Calculated properties

orthorhombic URuSi in Pnma, orthorhombic / r2SCAN / volume 17.8 Å^3/atom
orthorhombic RbCuSe in Pmma, orthorhombic / HSE06 / theoretical energy band gap 2.43 eV
Cs2PdI5 (cesium palladium iodide) in P4/mmm / r2SCAN+rVV10 / volume 43.9 Å^3/atom
CuAl2-type FeSn$_2$ / PBE / volume 19.1 Å^3/atom; vs expt.: volume 18.92 Å³/atom (295 K, diffraction)
α-UOF$_4$ / r2SCAN+rVV10 / density 5.86 g/cm^3 / energy relative to competing phases 28 meV atom⁻¹ / atomisation energy per atom 5.52 eV/atom
orthorhombic SiH$_2$Cl$_2$ in Cmcm, orthorhombic / r2SCAN+D4 / theoretical energy band gap 6.02 eV
tetragonal ordered Ge$_{0.3}$Si$_{0.7}$O$_2$ in I-4, tetragonal / r2SCAN / E$_f$ -2.61 eV/atom
Ho4In2O9 in C2/m / r2SCAN (remark: 4f moments left out) / total magnetic moment per atom 0.00 μB per atom